First-principles data

compound; space group; case; observed; theory; remark; result
Lu2CaSbN; P4/mmm; in the unit cell of CaLa2SbN; -; DFT-LDA; -; N(E) within ~0.2 eV of EF 0.932 states/eV per atom
Zn6InZr2; P6/mmm; -; -; GGA-PBEsol; -; calculated VBM–CBM gap 0.00 eV
Sn5Si3; Cm; -; -; PET-OMat-S (machine-learned potential); -; ΔEf 0.14 eV/atom
Ca2BaC3N6; C2/m; -; -; PET-OMAD-S (machine-learned potential); -; ΔEf -0.91 eV/atom
ScHf2Cu3; P4/mmm; -; -; HISS; without LO-TO splitting; ω_max(Γ) 221 cm-1
KHI2; P63/mmc; -; -; HSE06+BSE; -; "binding energy of the first direct exciton 1.306 eV; EX (lowest bright state) 3.589 eV; n_BSE(589 nm) 2.040"
InZnSr4; P4/mmm; +1.2% [001] uniaxial strain; -; SevenNet-0 (machine-learned potential); -; lowest zone-center optical phonon frequency (negative if imaginary) 13.98 cm-1
Co2ScB2; Fddd; -; -; r²SCAN+rVV10; -; calculated VBM–CBM gap 0.00 eV
SrAg2InGe; Imm2; -; -; PET-OMat-S (machine-learned potential); -; "Hill-averaged shear modulus GH 22.21 GPa; Hill-averaged Young's modulus 58.16 GPa; Poisson's ratio from the Hill-averaged bulk and shear moduli 0.309; longitudinal wave speed cL in a polycrystal 3.445 km/s; transverse elastic wave velocity in the polycrystal 1.810 km/s; Debye temperature ΘD from the average sound velocity 208.8 K"
Hg2SrO3; Immm; -; -; MACE-MPA-0 (machine-learned potential); -; atomic volume 16.5 Å³ per atom
GaAgPdBa; R3m; -; -; GGA-PBEsol; -; ΔEf -0.46 eV/atom
ordered Mg0.5Zn0.5Zr; P4/mmm; -; -; DFT-LDA; doubtful; average electron speed at the Fermi level 3.741 10⁵ m/s
SnAlAgS4; I-4; (001)-plane biaxial strain: +1.6%; -; PET-OMat-S (machine-learned potential); -; atomic volume 25.1 Å³ per atom
ZrGeO4 (zirconium germanate); I41/a; external pressure of 10 GPa; ZrGeO4 (I41/a) at ambient pressure: highest zone-centre phonon = 802 cm⁻¹ (powder, Raman spectroscopy); GGA-PBEsol; without LO-TO splitting; ω_max(Γ) 802 cm-1
PbHgCu2SSe3; Cm; in the unit cell of Cu2HgGeSSe3; -; GGA-PBEsol; without LO-TO splitting; ω_max(Γ) 346 cm-1
Zr4C2AsSe; P-6m2; -; -; HSE12s+SOC; -; calculated VBM–CBM gap 0.00 eV
Al6RhRu5; P4/mmm; -; -; PET-OMat-S (machine-learned potential); -; lowest zone-center optical phonon frequency (negative if imaginary) 69.03 cm-1
PtRbH2; Cmcm; -; -; PET-MAD-S 1.6 (machine-learned potential); -; B0 23 GPa
MgCd4Hg3Te8; P3m1; -; -; GGA-PBEsol; -; atomic volume 34.2 Å³ per atom
ZnCuY; C2/m; -; -; MACE-MPA-0 (machine-learned potential); without LO-TO splitting; ω_max(Γ) 177 cm-1
GaNbO4 (gallium niobate); C2/m; -; -; GGA-PBEsol; -; lowest zone-center optical phonon frequency (negative if imaginary) 106.7 cm-1
Sn2ZnMgO6; R3; -; -; HISS; without LO-TO splitting; ω_max(Γ) 680 cm-1
Pt3TeSOSe3; Cm; -; -; GGA-PBEsol; -; calculated VBM–CBM gap 0.00 eV
BAl3N2P2; P3m1; -; -; r²SCAN; without LO-TO splitting; ω_max(Γ) 1241 cm-1